Computed values

PBE run on TiSnO4 in P21/c, #14 (remark: doubtful: the cell and its end members may not have kept one structure) finished: mixing energy relative to SnO2 and TiO2 in the Pa-3 structure = 6.271 meV per atom
LDA run on ordered Ge0.5Si2.5N4 in I-4, #82 finished: theoretical maximum bandgap in the neighbourhood of the Fermi energy = 3.406 eV, theoretical electronic gap between occupied and empty levels = 3.406 eV
RPBE run on Hg4Zn4S7Se in P3m1, #156, S-site Bi (site 4 of 7), Bi doping level: 14.3% finished: theoretical electronic gap between occupied and empty levels = 0.000 eV
PBEsol run on InScZnO4 in R3m, #160, neutral Zn-site vacancy, 49-atom supercell, referenced to the pure elements finished: E_form = 5.86 eV
r²SCAN run on ordered Zr0.5Ti0.5Si in Pmn21, #31, neutral Zr antisite on the Ti site, 32-atom supercell, referenced to the pure elements (remark: doubtful: it includes the strain energy of another functional's geometry) finished: E_form = -0.08 eV
HSE06 run on TiSi3O8 in C2/m, #12, neutral O-site vacancy (site 3 of 3), cell size N_atoms = 36 finished: theoretical maximum bandgap in the neighbourhood of the Fermi energy = 3.276 eV, theoretical electronic gap between occupied and empty levels = 0.234 eV
rigid-ion Morse (force field) run on ordered Sn0.5Ge0.5O2(010) slab in P21212, #18, 10.2 Å thin film finished: surface formation energy = 1.83 J/m²
LDA run on ordered Sn0.125Si0.375Ge0.5 in P3m1, #156, neutral Si-site vacancy (site 1 of 3), 32-atom supercell, referenced to the pure elements finished: E_form = 2.91 eV
SevenNet-l3i5 (machine-learned potential) run on W2Ni3Si in P63/mmc, #194 finished: cell volume per atom = 12.3 A^3/atom
PET-OMat-S (machine-learned potential) run on body-centered cubic strontium(001) slab, 16.3 Å thin film finished: surface formation energy = 0.29 J/m²
r²SCAN run on trigonal tellurium(0001) slab, 9.9 Å thin film finished: surface formation energy = 0.38 J/m²
PBEsol run on δ1-molybdenum mononitride (remark: doubtful: it includes the strain energy of another functional's geometry) finished: enthalpy of formation = -0.53 eV atom⁻¹ [experiment: MoN (phase not stated): formation enthalpy = -17 kcal/mol]
PBE+D3(BJ) run on Hf2ZrS6 in C2/m, #12 finished: bulk elastic modulus = 40 GPa
LDA run on BSbO4 in I-4, #82 (remark: doubtful: it includes the strain energy of another functional's geometry) finished: enthalpy of formation = -1.91 eV atom⁻¹
PET-OMat-S (machine-learned potential) run on VFe(110) slab in Pm-3m, #221, 6.1 Å thin film finished: surface formation energy = 2.43 J/m²
r²SCAN run on Ta2O5 (ditantalum pentoxide) in Cmmm, #65, (100) facet, 3.9 Å thin film finished: electron affinity (EA) = 3.56 eV [experiment: Ta2O5 (phase not stated): electron affinity = 3.3 eV]
LAK run on stishovite (SiO2) in P42/mnm, (100) surface, 10.5 Å film finished: electron affinity (EA) = 3.42 eV [experiment: SiO2 (phase not stated): electron affinity = 0.9 eV]
PBEsol run on WNbTe4, neutral Te-site vacancy (next to 1 Nb and 2 W) in a sheet, cell size N_atoms = 36 finished: density of states within about 0.4 eV of the Fermi energy = 0.613 states/eV per atom
MACE-MPA-0 (machine-learned potential) run on ScGaAlInO6 in R3 finished: cell volume per atom = 10.9 A^3/atom
PET-OMat-S (machine-learned potential) run on BaZrPI in R3m, #160 finished: G_Hill = 20.70 GPa, Hill Young's modulus EH = 53.18 GPa, C11 = 75.44 GPa, C12 = 21.30 GPa, C13 = 28.82 GPa, C33 = 61.56 GPa
LDA run on NbW3Se8 in Pmm2 finished: cell volume per atom = 19.9 A^3/atom
PET-OMAD-S (machine-learned potential) run on Nb2Cd3Sb3P in R3m, #160 finished: cell volume per atom = 26.1 A^3/atom
HSE03 run on MgZnHgTe3 in Imm2, #44 finished: theoretical lowest direct bandgap = 1.359 eV
PBEsol+D3(BJ) run on β-indium(II) selenide finished: theoretical maximum bandgap in the neighbourhood of the Fermi energy = 0.310 eV, theoretical electronic gap between occupied and empty levels = 0.310 eV [experiment: band gap = 1.34 eV (12 K, photoluminescence)]